DFT results

tetragonal rutile tin dioxide (100), 9.5 Å thick film; HSEsol; theoretical Eg^dir: 3.172 eV [observed: bulk SnO2 (P42/mnm): band gap = 3.6 eV (bulk)]
MgZn3O4 (010) (space group Cm, #8), 6.5 Å thick film; LDA; theoretical Eg^dir: 1.990 eV [observed: Mg0.25Zn0.75O (alloy, wurtzite, P63mc): band gap = 3.8 eV (film, 300 K, optical absorption)]
4H-ZnS (space group P63mc), (10-10) surface, 10.0 Å film; HSEsol; theoretical Eg^dir: 2.948 eV [observed: bulk ZnS (4H, P63mc): band gap = 3.85 eV]
SnSiO4 (010) (space group Cmmm, #65), 9.8 Å thick film; HSE06@PBE; theoretical Eg^dir: 2.932 eV
HfSSe (space group Cm), sheet, 1 layer; PBE; theoretical Eg^dir: 0.997 eV
GeSiO4 (space group Cmmm, #65); HSE06@PBE; theoretical Eg^dir: 5.062 eV
YAgF4 (space group R-3m); HSE06; theoretical Eg^dir: 4.458 eV
InGaAlP3 (space group P3m1, #156); HSE03; theoretical Eg^dir: 1.822 eV
wurtzite indium nitride (11-20) (space group P63mc, #186), 5.3 Å thick film; PBEsol; theoretical Eg^dir: 0.410 eV [observed: bulk InN (P63mc): band gap = 0.7 eV (approximate)]
silver nitrite (space group Imm2, #44); LDA; theoretical Eg^dir: 1.090 eV
Sc2TaNbO8 (001) (space group Immm, #71), 3.4 Å thick film; revPBE; theoretical Eg^dir: 2.207 eV
silica (110) (space group I-4, #82), 18.8 Å thick film; HSE06@PBE; theoretical Eg^dir: 5.706 eV [observed: bulk SiO2 (P42/mnm): optical gap = 8.75 eV (single crystal, 290 K, optical absorption threshold)]
NaCl-type magnesium selenide (001), 13.6 Å thick film; PW91; theoretical Eg^dir: 2.269 eV [observed: bulk MgSe (zincblende, F-43m): band gap = 4.0 eV]
InGaSSe (space group R3m, #160), two-dimensional (2D) nanosheet, 1 monolayer; HSE03; theoretical Eg^dir: 2.057 eV
MgCd2Te3 (space group Imm2), (010) surface, 20.6 Å film; r2SCAN+rVV10; theoretical Eg^dir: 1.987 eV
gallium phosphate (100) (space group I-4, #82), 7.4 Å thick film; PBE0@PBE; theoretical Eg^dir: 5.875 eV [observed: bulk GaPO4 (P3121): band gap = 7.1 eV]
Sb4S3Te3 (space group Cm, #8); r2SCAN+D4; theoretical Eg^dir: 0.373 eV
zinc-blende hafnium carbide (110), 3.6 Å thick film; HSE06; theoretical Eg^dir: 1.322 eV
indium monosulfide (space group R3m, #160), two-dimensional (2D) nanosheet, 4L; LAK; theoretical Eg^dir: 1.750 eV [observed: bulk InS (Pnnm): smallest direct gap = 2.45 eV (single crystal, 290 K, electroreflectance)]
In2GaAlSb4 (space group Cm, #8); PW91 (remark: doubtful: the gap is so narrow that the bands may be crossed or inverted); theoretical Eg^dir: 0.020 eV
wurtzite zinc oxide (10-10), 11.2 Å thick film; PW91; theoretical Eg^dir: 1.107 eV [observed: bulk ZnO (adamantine, P63mc): band gap = 3.3 eV (300 K)]
cristobalite-type BAsO4 (space group I-4), (100) surface, 9.0 Å film; PBE+D3; theoretical Eg^dir: 2.938 eV
Cd2SeTe (space group P3m1, #156); PBE0@PBE; theoretical Eg^dir: 1.661 eV
InGaS2 (100) (space group Pmn21, #31), 7.5 Å thick film; HSE06@PBE; theoretical Eg^dir: 2.218 eV
In2PAs (11-20) (space group P3m1, #156), 6.3 Å thick film; PBE0@PBE; theoretical Eg^dir: 2.622 eV
GaAl4As5 (space group I-4), (100) surface, 9.0 Å film; PBEsol; theoretical Eg^dir: 0.545 eV
yttrium niobate (001) (space group P2/c, #13), 10.5 Å thick film; HSE06@PBE; theoretical Eg^dir: 5.709 eV [observed: bulk YNbO4 (monoclinic fergusonite, C2/c): band gap = 4.55 eV (powder, UV-vis diffuse reflectance)]
MoSeTe (space group P63mc, #186); HSE06@PBE; theoretical Eg^dir: 1.776 eV
Sc2AlN3 (100) (space group C2/m, #12), 9.2 Å thick film; r2SCAN; theoretical Eg^dir: 1.461 eV
hafnium titanate (100) (space group C2/m, #12), 6.1 Å thick film; B3LYP; theoretical Eg^dir: 3.755 eV
MgZnTe2 (space group P3m1), (11-20) surface, 6.6 Å film; HSE06@PBE; theoretical Eg^dir: 3.126 eV
2H-copper scandium oxide; PBE; theoretical Eg^dir: 2.362 eV [observed: CuScO2 (3-layer polytype, R-3m): optical gap = 3.88 eV (powder, UV-vis absorption spectra)]